At the PBEsol level, MgScNO [P4/mmm] (-1.2% uniaxial strain along [001]) shows a cell volume per atom of 10.4 Å3/atom. According to WC, TiCr5 [C2/m] (-2.4% biaxial strain in the (010) plane) has a cell volume per atom of 11.6 Å3/atom. According to r2SCAN+rVV10, MoVTe4 [P-6m2] has a cell volume per atom of 25.9 Å3/atom. At the PET-OMat-S+D3(BJ) (machine-learned potential) level, RbHS [Cmcm] (at 6 GPa) shows a cell volume per atom of 18.8 Å3/atom. At the BLYP level, LuCuO2 [R-3m] shows a cell volume per atom of 15.5 Å3/atom. According to PBEsol, NbAl2 [P2/m] has a cell volume per atom of 16.3 Å3/atom. According to PBEsol, rhombohedral Al4C3 (+2% biaxial strain in the (10-10) plane) has a cell volume per atom of 11.8 Å3/atom. Experiment gives unstrained Al4C3 (R-3m) a volume of 11.42 Å³/atom (diffraction). According to r2SCAN+D3(BJ), LuGaAl2O6 [R3m] has a cell volume per atom of 10.4 Å3/atom. At the PBEsol level, Rb2HfBr4I2 [C2/m] shows a cell volume per atom of 36.4 Å3/atom. According to r2SCAN+rVV10, stannite Ag2ZnSnS4 (+1.5% biaxial strain in the (001) plane) has a cell volume per atom of 22.8 Å3/atom. At the HSE06 level, La2OSe2 [Ibam] shows a cell volume per atom of 24.3 Å3/atom. According to HSE06+D3(BJ), SnNI [P4/nmm] has a cell volume per atom of 21.7 Å3/atom. According to r2SCAN+D3(BJ), Te2Se [P6_3mc] (+2% uniaxial strain along [1-100]) has a cell volume per atom of 30.6 Å3/atom. According to MACE-MPA-0 (machine-learned potential), VCrNi8 [P4/m] has a cell volume per atom of 11.1 Å3/atom. According to r2SCAN+rVV10, Ti4NbCo3 [P4/mmm] (remark: doubtful: the cells may be in different spin or electronic states, so their differences needn't come from the stated change) has a cell volume per atom of 14.3 Å3/atom. At the PBEsol level, In3AlAs4 [Amm2] shows a cell volume per atom of 26.7 Å3/atom. According to r2SCAN-L, Cs5AgBr4 [I4/mmm] has a cell volume per atom of 49.0 Å3/atom. At the AM05 level, Mg2Zn3S4Se [I-4m2] shows a cell volume per atom of 21.3 Å3/atom. At the rVV10 level, HfZrS3Te [P3m1] (+0.75% biaxial strain in the (0001) plane) shows a cell volume per atom of 25.1 Å3/atom. According to PBEsol, TiCuSiP [P4/nmm] has a cell volume per atom of 13.3 Å3/atom. According to PET-OMat-S (machine-learned potential), CdNbCu4 [F-43m] has a cell volume per atom of 14.1 Å3/atom. At the PBEsol level, Si2GeSn [P3m1] (at 1.5 GPa) shows a cell volume per atom of 23.3 Å3/atom. According to optB88-vdW, SrZnAsI [R-3m] has a cell volume per atom of 30.7 Å3/atom. According to PET-MAD-S 1.6 (machine-learned potential), NbTi2Mo [Fm-3m] has a cell volume per atom of 16.6 Å3/atom.